First-principles data

Q: What does PBE give for a nanosheet of alpha-GeS (number of layers: 1)?
A: The valence band maximum below the vacuum level is 5.0 eV.
As measured, GeS (orthorhombic layered, Pnma) has an ionisation energy of 5.74 eV (XPS).

Task: estimate the LDA result for a neutral selenium antisite on the silver site in chalcopyrite AgInSe2 (32-atom supercell).
Answer: total magnetic moment per cell 1.013 μB and largest single-site spin moment (m_max) 0.539 μB

Task: estimate the WC result for the (100) face of Al9NbTa2 (C2/m) (4.2 Å slab).
Answer: electron work function 4.1 eV

Task: estimate the rVV10 result for a nanosheet of alpha-SSn (Pnma) (N = 3 layers).
Answer: cleavage energy E_cl 0.6 J m-2